Benchmark for Na2PdP2O7 (C2/c)

Volume. Calculations give 12.92 Å³/atom with r²SCAN and 12.53 Å³/atom with r2SCAN+rVV10. Measurements give 12.96 Å³/atom (diffraction).